We ran r2SCAN+rVV10 on Ga4SnSb2Te (I-42m) and found that its lattice thermal conductivity along the a axis at 300 K from the Boltzmann transport equation with r2SCAN is 14.77 W/m·K, its κ_ph(300 K) parallel to b from the Peierls–Boltzmann equation at the r²SCAN level is 14.77 W/m·K, its c-axis phonon thermal conductivity κ_ph at T = 300 K (Boltzmann transport equation, r²SCAN meta-GGA) is 13.46 W/m·K, its mean free path above which phonons carry half of the heat at 300 K (Boltzmann transport, r²SCAN) is 190.9 nm, its κ_L (avg., isotopically pure, 300 K, r2SCAN-BTE) is 14.59 W/m·K and its τ_4ph⁻¹/τ_tot⁻¹ for heat-carrying modes (r2SCAN-BTE, T = 300 K) is 13.1 %.

We ran r2SCAN meta-GGA on the (0001) surface of SrErAl3SiO3N4 (P63mc) (remark: perhaps lowered by a distortion) and found that its surface energy per unit area is 2.3 J/m^2.

When GeO (P212121) is calculated with AMSET without the carriers' screening of phonons (r2SCAN's bands fitted to HSE06's, with spin-orbit coupling), the relative contribution of polar optical phonons to hole scattering in the pure crystal at 600 K is 84 %, the best-to-worst-axis S²σ ratio at 600 K from AMSET, at the hole concentration that maximises the best-axis S²σ is 3.3, the peak thermoelectric power factor (PF) for holes along the most favorable axis calculated with AMSET at 600 K is 7.7 μW/(cm K²), the p-type conductivity at p = 10¹⁹ cm⁻³ and 600 K (AMSET) is 13 S/cm and the μ_p from AMSET at 600 K and 10¹⁹ holes/cm³ is 8 cm² V⁻¹ s⁻¹.

When the (102) surface of CaGeN2 (I-42d) is calculated with r2SCAN+rVV10, the surface energy per unit area is 1.8 J/m^2.

We ran phonons alone in r2SCAN, at 300 K on La2CuGa (Amm2) and found that its mean free path of conduction electrons at 300 K with the r2SCAN meta-GGA is 4.0 nm.

We ran HSE06 hybrid DFT on kesterite Ag2ZnGeS4 (I-4) (temperature: 300) and found that its lattice thermal cond. κ_latt ∥ c (T = 300 K, HSE06, Boltzmann eq.) is 1.02 W/m·K.

We ran r2SCAN+U on Na5Cu3(HAsO4)(AsO4)3 (P1) and found that its bulk modulus is 67 GPa.

We ran r2SCAN meta-GGA on the (111) surface of Ca3Ti2O7 (Cmcm) and found that its surface energy per unit area is 1.2 J/m^2.

When Sr3ZnAl4 (Pmmn) is calculated with r2SCAN meta-GGA, the electrical resistivity of a square nanowire 8 nm wide at 300 K (r2SCAN, with any SOC correction) is 37.5 μΩ cm, the Drude relaxation time at 300 K (r2SCAN, with any spin-orbit correction) is 22.8 fs, the electrical resistivity due to phonon scattering at 77 K in the Ziman approximation, using r2SCAN with any correction for spin-orbit interaction is 6.03 μΩ cm, the unscreened plasma frequency (r2SCAN, spin-orbit corrected where applicable) is 2.38 eV, the temperature coefficient of the phonon-limited resistivity at 300 K (r2SCAN, with any spin-orbit correction) is 0.366 % per K and the ratio of worst-direction to best-direction resistivity in r2SCAN, after any SOC correction is 5.26.

We ran Boltzmann equation in r2SCAN+rVV10 on MgCdSe2 (P-4m2) (temperature: 300, grain: 20) and found that its BTE-calculated mean phonon thermal conductivity κ_ph at 300 K using the r²SCAN functional is 6.83 W/m·K, its smallest eigenvalue of the κ_L tensor at 300 K (r2SCAN-BTE) is 5.99 W/m·K, its r2SCAN Boltzmann-transport lattice thermal conductivity anisotropy (highest/lowest direction) at 300 K is 1.21, its average relative linewidth ⟨Γ/ω⟩ at 300 K from the r2SCAN phonon Boltzmann equation is 1.23 %, its relative coherence contribution to the lattice thermal conductivity at 300 K (BTE, r2SCAN) is 0.91 % and its mean phonon thermal conductivity κ_ph at 300 K and 20 nm grain size calculated using r2SCAN with van der Waals corrections is 2.12 W/m·K.

We ran r2SCAN+rVV10 on Bi2TiO5 (Cmc21) and found that its atomic volume is 15 Å³/atom.

When MgGaF5 (C2221) is calculated with r2SCAN0 (remark: without LO-TO splitting), the highest phonon wavenumber at q = 0 (without LO–TO splitting) is 643 cm^-1.

When AsSe2 (P-3m1) is calculated with r2SCAN+rVV10, the crystallographic density D_x is 5.55 g cm⁻³, the formation energy ΔE_cp relative to the most competing phases is 106 meV atom⁻¹, the cohesion energy is 2.83 eV per atom and the DOS at E_F is 0.47 per eV per atom.

We ran the bands' velocities (r2SCAN, with PBEsol's spin-orbit correction) on ScGa2Te4 (R-3m) and found that its unscreened plasma frequency (r2SCAN, spin-orbit corrected where applicable) is 2.50 eV.

When BaMg2F6 (Pnma) is calculated with r2SCAN meta-GGA, the shear modulus of elasticity is 33 GPa and the Young's modulus (Y) is 85 GPa.

We ran a learned potential, harmonic, on a structure that the potential relaxed and DFT didn't on BaY2O4 (Pnma) and found that its lowest Γ-point optical phonon frequency from a machine-learned potential (negative if imaginary) is 60 cm^-1, its highest Γ-point phonon frequency without LO-TO splitting (machine-learning potential) is 584 cm^-1, its phonon ω_min over cell-doubling q (ML potential, < 0 if imaginary) is 43 cm^-1, its most negative phonon frequency (MLIP, 0 if no imaginary modes) is 0 cm^-1, its upper limit of the phonon spectrum predicted by an ML potential is 617 cm^-1 and its mean phonon frequency ⟨ω⟩ (MLIP) is 284 cm^-1.

We ran r2SCAN meta-GGA on Na2AlRhO4 (C2/m) and found that its lattice thermal conductivity along the a axis at 300 K from the Boltzmann transport equation with r2SCAN is 8.56 W/m·K, its κ_ph(300 K) parallel to b from the Peierls–Boltzmann equation at the r²SCAN level is 24.41 W/m·K, its c-axis phonon thermal conductivity κ_ph at T = 300 K (Boltzmann transport equation, r²SCAN meta-GGA) is 18.21 W/m·K, its mean free path above which phonons carry half of the heat at 300 K (Boltzmann transport, r²SCAN) is 30.3 nm, its κ_L (avg., isotopically pure, 300 K, r2SCAN-BTE) is 16.97 W/m·K and its τ_4ph⁻¹/τ_tot⁻¹ for heat-carrying modes (r2SCAN-BTE, T = 300 K) is 6.0 %.

When Ba2SrThTe7 (Imm2) (temperature: 300) is calculated with HSE06 hybrid DFT, the lattice thermal cond. κ_latt ∥ c (T = 300 K, HSE06, Boltzmann eq.) is 0.44 W/m·K.

We ran r2SCAN meta-GGA on CuGa2AsSe2 (I-4m2) and found that its atomic volume is 22 Å³/atom.

In the lab, NiO (Fm-3m) shows an electronic permittivity of 5.4. When NiO (Fm-3m) (gap: HSE06, wavelength: 207, thickness: 500) is calculated with r2SCAN+U with independent particles and HSE06's gap, the linear absorption coefficient at a wavelength of 207 nm is 145.42 per μm, the theoretical maximum solar cell efficiency for a film 500 nm thick is 0.0 %, the ε_∞ (IPA) is 4.78 and the ν_d is 25.0.

We ran time-dependent r2SCAN on ZnAl8 (I4/mmm) and found that its main peak position of the TDDFT energy-loss function is 15.5 eV.

When Th2Ge (I4/mcm) is calculated with the Boltzmann equation for a metal (r2SCAN, scaled by Ziman's formula, with PBEsol's spin-orbit correction), the electrical resistivity due to phonon scattering at 77 K in the Ziman approximation, using r2SCAN with any correction for spin-orbit interaction is 5.48 μΩ cm.

We ran r2SCAN+rVV10 on Li8Pb3 (R-3m) and found that its energy width of the hyperbolic regime is 0.00 eV, its metric chroma (C*) is 21, its L* value is 65, its redness (a*) is 16, its b* is -14 and its plasma energy (minimum over polarisation directions) is 2.84 eV.

We ran Boltzmann equation in r2SCAN+U, with Ag's mass set to 27 on Ag2NiMnO4 (P2/m) (temperature: 300, mass of: Ag, mass: 27.0) (remark: without scattering by spins) and found that its average lattice thermal conductivity at 300 K (BTE, r2SCAN+U) with the atomic mass of one element changed is 29.53 W/m·K, its maximum directional κ_lat at T = 300 K from the phonon BTE with r²SCAN+U force constants and an artificial mass for one element is 36.39 W/m·K, its lowest directional κ_L at 300 K (r2SCAN+U, phonon BTE, one element's mass altered) is 20.48 W/m·K, its lattice thermal conductivity anisotropy ratio κ_max/κ_min at 300 K (BTE, r2SCAN+U, one element's mass changed) is 1.78, its directionally averaged lattice thermal conductivity of the isotopically pure crystal at 300 K from the Boltzmann transport equation using r²SCAN+U, with an altered atomic mass for one element is 29.96 W/m·K and its r²SCAN+U phonon BTE thermal conductivity in the a direction at 300 K with a modified mass for one atomic species is 20.49 W/m·K.

When Li2Ag5Ga (Pbam) is calculated with Meep, on r2SCAN, the WGP extinction ratio at 193 nm is 5.6 dB and the TM transmittance of the wire-grid polarizer at 193 nm is 18 %.

When Ti3MoGa2 (Cmmm) is calculated with r2SCAN meta-GGA, the magnetic moment is 0.0 μB per atom.

We ran G0W0 from PBEsol on tau-boride Co20Al3B6 and found that its inelastic lifetime τ of 2 eV electrons from PBEsol-based G0W0 is 3.4 fs, its electron IMFP at 2 eV from PBEsol-based G0W0 is 1.2 nm, its electron IMFP at 5 eV from PBEsol-based G0W0 is 0.6 nm, its hole lifetime at 2 eV (G0W0 on PBEsol) is 2.0 fs, its hot-hole inelastic scattering length at 2 eV by G0W0 starting from PBEsol is 0.2 nm and its λ_maj/λ_min for 2 eV electrons (G0W0/PBEsol) is 3.1.

When Li2PdO3 (C2/m) (temperature: 300, grain: 20, mass of: Li, mass: 1.0) is calculated with Boltzmann equation in r2SCAN, with Li's mass set to 1, the directionally averaged κ_L at 300 K from the r2SCAN phonon BTE with one element's mass altered is 16.42 W/m·K, the phonon thermal conductivity κ_ph in the highest-κ direction at 300 K, from the Boltzmann equation with r2SCAN and a modified mass for one element is 21.10 W/m·K, the minimum over directions of the lattice thermal conductivity κ_l at 300 K from r2SCAN Boltzmann transport with mass substitution on one element is 9.25 W/m·K, the ratio of maximum to minimum directional lattice thermal conductivity at 300 K from the Boltzmann transport equation with r2SCAN and an altered atomic mass for one element is 2.28, the orientationally averaged lattice thermal conductivity κ_l at 300 K with monoisotopic elements and mass substitution on one species (Peierls–Boltzmann equation, r2SCAN) is 16.84 W/m·K and the average frequency-normalised phonon broadening at 300 K from Boltzmann transport in r2SCAN with a modified mass for one element is 2.60 %.

We ran a thermal average over PBEsol's bands (fitted to HSE06's) on orthorhombic BaSi2 (Pnma) and found that its m*_cond (electrons, HSE06 bands) is 0.639 m₀.

We ran HSE06 hybrid DFT on Hg3SiS2F6 (P-3m1) and found that its theoretical smallest valence-to-conduction band separation at the same k-point is 4.80 eV.

As measured, BaHg2Tl2 (P42/mnm) has a volume of 28.95 Å³/atom (293 K, diffraction). When BaHg2Tl2 (P42/mnm) is calculated with r2SCAN+rVV10, the atomic volume is 29 Å³/atom.

When Hf4C3 (C2/m) is calculated with r2SCAN+rVV10, the energy width of the hyperbolic regime is 0.00 eV, the metric chroma (C*) is 2, the L* value is 71, the redness (a*) is 1, the b* is 2 and the plasma energy (minimum over polarisation directions) is 2.73 eV.